MgC20N2F28 (P-1): theory against experiment

Volume. Calculations give 11.22 Å³/atom with r²SCAN+rVV10. In the lab it is 11.85 Å³/atom (100 K, diffraction).